First-principles data

compound & space group & system & functional & remark & highest zone-center phonon [cm⁻¹] & expt. \\
\hline
rock-salt silicon carbide & - & +3% biaxial strain in the (001) plane & non-SCC DFTB (tight binding) & without LO-TO splitting & 905 & unstrained SiC (3-layer polytype, F-43m): highest zone-centre phonon 795 cm⁻¹ (Raman) \\
trigonal tellurium & No. 154 & -2.25% biaxial strain in the (0001) plane, other dimensions held & PET-OMat-S+D3(BJ) (machine-learned potential) & without LO-TO splitting & 140 & unstrained Te (trigonal, P3121): highest zone-centre phonon 140 cm⁻¹ (300 K, Raman scattering) \\
CuScO2 & P63/mmc & on the lattice of CuGaO2 & MACE-MPA-0 (machine-learned potential) & without LO-TO splitting & 801 & - \\
MgZnPI & P3m1 & - & PBEsol & without LO-TO splitting & 392 & - \\
In3BN4 & P3m1 & - & SevenNet-l3i5 (machine-learned potential) & without LO-TO splitting & 1101 & - \\
TaSe2 & - & sheet & PBE & without LO-TO splitting & 252 & - \\
ordered SrZr$_{0.5}$Ti$_{0.5}$O$_{3}$ & No. 225 & - & MACE-MPA-0 (machine-learned potential) & without LO-TO splitting & 814 & - \\
KTlI$_{2}$ & No. 164 & - & PBE & without LO-TO splitting & 108 & - \\
PbMoCSn & No. 25 & - & PET-OMAD-S (machine-learned potential) & without LO-TO splitting & 634 & - \\
GaY$_{2}$N$_{3}$ & No. 156 & - & MACE-MPA-0 (machine-learned potential) & without LO-TO splitting & 547 & - \\
CrWCN & No. 156 & - & SevenNet-l3i5 (machine-learned potential) & without LO-TO splitting & 881 & - \\
ordered W$_{0.5}$Mo$_{0.5}$Se$_{2}$ & No. 187 & - & PET-OMat-S+D3(BJ) (machine-learned potential) & without LO-TO splitting & 347 & - \\
wurtzite Si$_{0.5}$Ge$_{0.5}$ & - & -3.6% uniaxial strain along [0001], other dimensions held & PBE & without LO-TO splitting & 418 & Si0.5Ge0.5 (diamond-type random alloy, Fd-3m): highest zone-centre phonon 490 cm⁻¹ (film, 300 K, Raman scattering) \\
titanium dioxide-II & No. 60 & +0.8% uniaxial strain along [001] & MACE-MPA-0 (machine-learned potential) & without LO-TO splitting & 790 & unstrained TiO2 (rutile, P42/mnm): highest zone-centre phonon 826 cm⁻¹ (Raman-active B2g mode) \\
ordered BaZr$_{0.5}$Ti$_{0.5}$O$_{3}$ & No. 99 & -2% uniaxial strain along [100] & PET-MAD-S 1.6 (machine-learned potential) & without LO-TO splitting & 763 & - \\
Al4PAs3 & Pmm2 & +1% biaxial strain in the (001) plane & PBEsol & without LO-TO splitting & 408 & - \\
ZrMoN$_{2}$ & No. 164 & - & PET-OMat-S (machine-learned potential) & without LO-TO splitting & 529 & - \\
Ni$_{3}$Au & No. 166 & - & EAM (force field) & without LO-TO splitting & 275 & - \\
ordered InP$_{0.375}$As$_{0.25}$Sb$_{0.375}$ & No. 156 & - & PET-MAD-S 1.6 (machine-learned potential) & without LO-TO splitting & 313 & - \\
BiSbSeTe$_{2}$ & No. 11 & +2.4% biaxial strain in the (010) plane, other dimensions held & SevenNet-0+D3(BJ) (machine-learned potential) & without LO-TO splitting & 168 & - \\
InGaN2 & P3m1 & - & r2SCAN+rVV10 & without LO-TO splitting & 669 & - \\
Al2TeSe & R3m & - & PET-OMat-S+D3(BJ) (machine-learned potential) & without LO-TO splitting & 443 & - \\
ordered Ta$_{0.5}$Nb$_{0.5}$C & No. 187 & - & PBEsol & without LO-TO splitting & 745 & - \\
Li2S & Fm-3m & - & LDA & without LO-TO splitting & 400 & highest zone-centre phonon 373 cm⁻¹ (powder, Raman spectroscopy) \\
indium antimonide (InSb) & No. 186 & on the lattice of GaSb & PBE & without LO-TO splitting & 214 & unstrained InSb (F-43m): highest zone-centre phonon 179.5 cm⁻¹ (300 K, THz-TDS and far-FTIR reflectivity) \\
PdNi$_{3}$Ge$_{4}$ & No. 6 & - & PET-OMat-S (machine-learned potential) & without LO-TO splitting & 263 & - \\
SnSi$_{5}$ & No. 164 & - & PET-OMAD-S (machine-learned potential) & without LO-TO splitting & 469 & - \\
ordered In$_{0.5}$Sc$_{0.5}$N & No. 156 & +2% uniaxial strain along [1-100], other dimensions held & PBEsol & without LO-TO splitting & 546 & - \\
TiWCu$_{2}$ & No. 99 & - & SevenNet-0 (machine-learned potential) & doubtful: it relaxed to a cell whose proportions differ from the given one's by over 8%; without LO-TO splitting & 258 & - \\
ordered AlAs$_{0.5}$Sb$_{0.5}$ & No. 156 & +2% biaxial strain in the (0001) plane, other dimensions held & PBEsol & without LO-TO splitting & 341 & - \\
MnVSb2Br2 & Pm & - & SevenNet-0 (machine-learned potential) & doubtful: it relaxed to a cell whose proportions differ from the given one's by over 8%; without LO-TO splitting & 244 & - \\
ordered SnSe$_{0.5}$S$_{1.5}$ & - & two-dimensional (2D) nanosheet, +3% biaxial strain in its plane & PET-OMat-S (machine-learned potential) & without LO-TO splitting & 309 & - \\